Calculations on Al4Sb3P [P-43m] (on the lattice of Ga4Sb3P) with MACE-MPA-0 (machine-learned potential) yield a bulk modulus B0 of 57 GPa.
With PET-OMat-S (machine-learned potential), we obtain for Fe2Mn [C2/m] a bulk modulus B0 of 144 GPa.
With PBEsol, we obtain for HfIn3N4 [Pm-3m] a bulk modulus B0 of 186 GPa.
With PET-OMat-S (machine-learned potential), we obtain for B2CrZr2 [P4/mbm] (remark: not the ground state) a bulk modulus B0 of 171 GPa.
As measured, ZnTe (F-43m) has a bulk modulus of 51 GPa (cubic ZnS type, mean cation polyhedral modulus, equals crystal's by symmetry). Calculations on cubic zinc telluride with PBEsol+D3(BJ)+SOC yield a bulk modulus B0 of 55 GPa.
Calculations on N7V5W2 [P-6m2] with PET-OMat-S (machine-learned potential) yield a bulk modulus B0 of 346 GPa.
In experiments on GaSb (F-43m), the bulk modulus is 56 GPa (zincblende). Calculations on gallium antimonide-I with r2SCAN+D4 yield a bulk modulus B0 of 54 GPa.
Calculations on Li2VNbO6 [R-3] with PET-OMAD-S (machine-learned potential) yield a bulk modulus B0 of 145 GPa.
Calculations on CuNi3TaW [R3m] with MACE-MPA-0 (machine-learned potential) yield a bulk modulus B0 of 250 GPa.
With PBE, we obtain for GaAl3S6 [R3] a bulk modulus B0 of 93 GPa.
With SevenNet-0 (machine-learned potential), we obtain for Hf2NbO8Zr [R3m] a bulk modulus B0 of 235 GPa.
Calculations on ordered Ti0.5Hf0.5S2 [P3m1] with PET-OMAD-S+D3(BJ) (machine-learned potential) yield a bulk modulus B0 of 47 GPa.
Measurements on Fe (Im-3m) find a bulk modulus of 170 GPa (293 K). Calculations on alpha-iron with PBEsol yield a bulk modulus B0 of 225 GPa.
As measured, Ag (Fm-3m) has a bulk modulus of 101 GPa (fcc, 298 K). Calculations on Ag (silver) [Fm-3m] with PET-OMat-S (machine-learned potential) yield a bulk modulus B0 of 87 GPa.
With GFN1-xTB (tight binding), we obtain for PbGe7 [P3m1] a bulk modulus B0 of 62 GPa.
In the lab, ZnCl2 (phase not stated) shows a bulk modulus of 15.1 GPa (low-pressure phase). Calculations on ZnCl2 [P42/nmc] with revPBE+D3(BJ) yield a bulk modulus B0 of 21 GPa.
Calculations on RuCoNiSi6 [P3m1] with MACE-MPA-0 (machine-learned potential) yield a bulk modulus B0 of 168 GPa.
With PET-OMat-S (machine-learned potential), we obtain for AlGa2Sb3 [I-4m2] a bulk modulus B0 of 47 GPa.
With PET-OMat-S (machine-learned potential), we obtain for Li3NbS4 [P-43m] (on the lattice of Li3CrS4) a bulk modulus B0 of 16 GPa.
When ZrN (Fm-3m) is measured, the bulk modulus is 249 GPa (cubic rocksalt). With LDA, we obtain for rocksalt zirconium nitride a bulk modulus B0 of 286 GPa.
Experiment gives ZnO (wurtzite, P63mc) a bulk modulus of 139 GPa. With PBE, we obtain for B3 zinc oxide a bulk modulus B0 of 128 GPa.
Calculations on ordered Sn0.5Si0.5C [P3m1] with PBE yield a bulk modulus B0 of 152 GPa.
Calculations on N8VW7 [P3m1] with SevenNet-0 (machine-learned potential) yield a bulk modulus B0 of 392 GPa.
With RPBE, we obtain for Li2AgPd [Fm-3m] a bulk modulus B0 of 55 GPa.
With PET-OMat-S (machine-learned potential), we obtain for Cl12Cs4HfSn [R-3m] a bulk modulus B0 of 9 GPa.
With PET-OMAD-S (machine-learned potential), we obtain for Ge2S3Sn [Cm] (remark: doubtful: it relaxed to a cell whose proportions differ from the given one's by over 8%) a bulk modulus B0 of 45 GPa.
With PET-OMat-S+D3(BJ) (machine-learned potential), we obtain for SSbScTe2 [R3m] (on the lattice of InSbSTe2) a bulk modulus B0 of 32 GPa.
Calculations on ordered Cs0.5Li0.5TaO3 [Fm-3m] with MACE-MPA-0+D3(BJ) (machine-learned potential) yield a bulk modulus B0 of 184 GPa.
Calculations on Ga3In3NSb5 [Cm] with PET-OMAD-S (machine-learned potential) yield a bulk modulus B0 of 51 GPa.
Calculations on Ga4Na9 [Cmcm] with PET-OMat-S (machine-learned potential) yield a bulk modulus B0 of 15 GPa.
With MACE-MPA-0 (machine-learned potential), we obtain for NPY2 [P4/mmm] a bulk modulus B0 of 109 GPa.
Experiment gives PbTe (Fm-3m) a bulk modulus of 45.6 GPa (rock salt, 0 K, ultrasonic wave velocity in single crystal). With GFN1-xTB (tight binding), we obtain for rocksalt lead telluride [Fm-3m] a bulk modulus B0 of 96 GPa.